Calculations on CsLi6BiO6 (R-3m, No. 166) with PBE0@PBE yield a theoretical smallest direct gap of 3.700 eV.
With DFT-LDA, we obtain for GaBNAs (P-6m2) a theoretical smallest direct gap of 0.709 eV.
Calculations on SiGe (P-3m1, No. 164) (+2.4% equibiaxial strain in (0001), other strain components zero) with HSE06 hybrid DFT yield a theoretical smallest direct gap of 0.628 eV.
Calculations on an isolated sheet of TiSn2Se6 (uniaxially strained by +3% along a shortest lattice vector, transverse dimensions unchanged) with HSE06 hybrid DFT yield a theoretical smallest direct gap of 1.308 eV.
With DFT (PBE), we obtain for TaSbO5 (Cmcm, No. 63) a theoretical smallest direct gap of 1.257 eV.
With HSE06@PBE, we obtain for a sheet of AsSbSTe2 (+1.5% biaxial strain in its plane) (remark: doubtful: the k-points may have missed a band edge, or a crossing of bands) a theoretical smallest direct gap of 1.500 eV.
Calculations on CaSrTi2O6 (P4/mmm) (at 6 GPa) with DFT (PBE) yield a theoretical smallest direct gap of 2.171 eV.
With DFT (PBE), we obtain for an isolated sheet of HfZrS4 (biaxial in-plane strain ε = -3%) a theoretical smallest direct gap of 0.835 eV.
With GW (G₀W₀@PBE), we obtain for InAlN2 (P-4m2) a theoretical smallest direct gap of 2.031 eV. When Al0.5In0.5N (alloy, wurtzite, P63mc) is measured, the optical gap is 2.56 eV (film, sputtered on sapphire, degenerate n-type 10^20-10^21 cm-3, Burstein-Moss shifted).
Calculations on LiBiO3 (R-3) (on the lattice of LiNbO3) with r2SCAN0 yield a theoretical smallest direct gap of 4.199 eV. Experiment gives unstrained LiBiO3 (Pccn) an optical gap of 1.8 eV (diffuse reflectance).
With HSE06@PBE, we obtain for AlNbO4 (P-4m2, No. 115) (at 6 GPa) a theoretical smallest direct gap of 4.314 eV.
Calculations on Na3WN3 (Cc, No. 9) (+1.5% equibiaxial strain in (010), other strain components zero) with PBE0@PBE yield a theoretical smallest direct gap of 3.429 eV.
With DFT (PBEsol), we obtain for pyrite-type GeO2 (remark: doubtful) a theoretical smallest direct gap of 1.144 eV. Experiment gives GeO2 (rutile, P42/mnm) an optical gap of 5.35 eV (direct-allowed transition).
Calculations on YSeH (P-6m2) (+0.5% biaxial strain in the (0001) plane) with DFT-LDA yield a theoretical smallest direct gap of 1.721 eV.
With r2SCAN meta-GGA, we obtain for thortveitite-type Y2Si2O7 (ε_biax = -2% in the (100) plane) a theoretical smallest direct gap of 5.409 eV.
Calculations on α-Si3N4 (+1.6% strain along the [0001] axis, no transverse cell relaxation) with PBE0@PBE yield a theoretical smallest direct gap of 7.043 eV. Experimentally, unstrained Si3N4 (P31c) has an optical gap of 5.6 eV (powder, diffuse reflectance edge).